DFT results

- Al<sub>3</sub>ScN<sub>4</sub> (space group Pmn2<sub>1</sub>, #31): r²SCAN energy of formation -1.66 eV per atom
- AlPS<sub>4</sub> (space group I-4, #82): HSE06+D3 energy of formation -0.66 eV per atom
- CdMg<sub>14</sub>CuO<sub>16</sub> (space group Pmmm, #47): r²SCAN+U energy of formation -2.76 eV per atom
- Fe<sub>2</sub>Mn<sub>8</sub>V<sub>9</sub> (space group R3, #146): r²SCAN energy of formation -0.19 eV per atom
- Ir<sub>2</sub>Ni<sub>3</sub>P<sub>3</sub> (space group I4/mmm, #139): r²SCAN energy of formation -0.48 eV per atom
- Ga<sub>3</sub>Mo<sub>3</sub>Ge<sub>2</sub>As (space group C2, #5): r²SCAN+rVV10 energy of formation -0.19 eV per atom
- In<sub>4</sub>Cd<sub>4</sub>Pd<sub>4</sub>IrLi<sub>3</sub> (space group Fm-3m, #225): r²SCAN+rVV10 energy of formation -0.44 eV per atom
- calcium ferrite-type CaAl2O4 (space group Pnma): r²SCAN+rVV10 energy of formation -3.38 eV per atom [observed: CaAl2O4 (P21/c): formation enthalpy = -2327 kJ/mol (298 K)]
- ThBi<sub>2</sub>O<sub>4</sub>S (space group P2/m, #10): r²SCAN energy of formation -2.19 eV per atom
- ZrTlKF<sub>8</sub> (space group C2/c, #15): HSE energy of formation -3.02 eV per atom
- Pt<sub>2</sub>CsSi<sub>2</sub> (space group Fmmm, #69): r²SCAN energy of formation -0.56 eV per atom
- Al<sub>2</sub>Pt<sub>6</sub>Ni (space group Fmmm, #69): r²SCAN energy of formation -0.66 eV per atom
- TiHfIn<sub>2</sub>Ag<sub>2</sub>S<sub>8</sub> (space group P222<sub>1</sub>, #17): r²SCAN+rVV10 energy of formation -1.02 eV per atom
- CsSbSe<sub>2</sub> (space group P-3m1, #164): r²SCAN energy of formation -0.77 eV per atom
- K2C2O4·H2O (space group C2/c): r²SCAN+rVV10 energy of formation -1.55 eV per atom [observed: formation enthalpy = -1646 kJ/mol for K2C2H2O5 (powder, 298.15 K, solution calorimetry)]
- V<sub>3</sub>Ga<sub>2</sub>Ca<sub>3</sub>O<sub>12</sub> (space group Ia-3d, #230): r²SCAN energy of formation -2.76 eV per atom
- LaCsTe<sub>2</sub> (space group R-3m, #166): r²SCAN energy of formation -1.77 eV per atom
- Cu<sub>2</sub>O (space group Pbcm, #57): r²SCAN+U+rVV10 energy of formation -0.52 eV per atom [observed: Cu2O (cuprite, Pn-3m): formation enthalpy = -168.6 kJ/mol (298 K)]
- Al<sub>3</sub>ZnCu<sub>2</sub>PdRh (space group R3m, #160): HSEsol energy of formation -0.69 eV per atom
- AlCdMgAgTe<sub>4</sub> (space group I-4, #82): HSE06+D3 energy of formation -0.54 eV per atom
- Ca4GeSeS4 (space group C2/m): r²SCAN+rVV10 energy of formation -2.01 eV per atom
- Ga<sub>3</sub>Co<sub>4</sub>Sc<sub>9</sub> (space group P4/mmm, #123): r²SCAN energy of formation -0.43 eV per atom
- IrNi<sub>3</sub>As<sub>3</sub>Se<sub>5</sub> (space group P1, #1): OFR2 energy of formation -0.36 eV per atom
- SnIn<sub>2</sub>HgS<sub>6</sub> (space group I4<sub>1</sub>/amd, #141): r²SCAN+rVV10 energy of formation -0.59 eV per atom